1. rhombohedral silver(I) nitrate [No. 161], +1% axial strain in the [0001] direction: MACE-MPA-0+D3(BJ) (machine-learned potential) (remark: doubtful: it relaxed to a cell whose proportions differ from the given one's by over 8%) average volume per atom 13.0 Å³/atom; vs expt.: unstrained AgNO3 (Pbca): volume 12.97 Å³/atom (diffraction)
2. rhombohedral lithium aluminum telluride [No. 160]: PBE average electron effective mass 0.14 m0
3. 1T-hafnium diselenide [No. 164]: PBE+D3(BJ) lowest optical-branch frequency at the BZ center (negative for an imaginary mode) 98.15 cm^-1
4. Fe13Co3 [P4/mmm]: r2SCAN total magnetic moment per atom 2.49 Bohr magnetons per atom
5. tetragonal FeCo2CSn [No. 123], biaxially strained by -0.75% in the (001) plane: PET-OMat-S (machine-learned potential) energy difference ΔE with respect to the unstrained lattice 1.598 meV atom⁻¹, half-trace of the in-plane stress tensor (compression negative) -3.063 GPa
6. trigonal Sn2Si6C7Ge [No. 156]: LDA average volume per atom 12.6 Å³/atom
7. tetragonal BaPbTiO4 [No. 107]: LDA+U harmonic mean of the directional hole effective masses 0.699 m0
8. hexagonal NbW3Te8 [No. 187]: rev-vdW-DF2 (remark: doubtful) density of states within about 0.4 eV of the Fermi energy 0.284 states/eV per atom
9. monoclinic ordered PtNiGe0.5Si1.5 [No. 6], biaxially strained by -1.6% in the (010) plane: PBE density of states within about 0.2 eV of the Fermi energy 0.261 states/eV per atom
10. orthorhombic ordered In0.5Ga0.5P [No. 31]: PBEsol harmonic mean of the directional hole effective masses 0.173 m0
11. wurtzite zinc(II) sulfide [No. 186]: GW (G₀W₀@PBE) calculated band gap 3.43 eV; vs expt.: band gap 3.91 eV (2H, 2 K, gap at Gamma)
12. monoclinic Cd2MnTe3 [No. 8], +3% axial strain in the [010] direction: LDA highest spin magnetic moment among all atomic sites 4.564 μ_B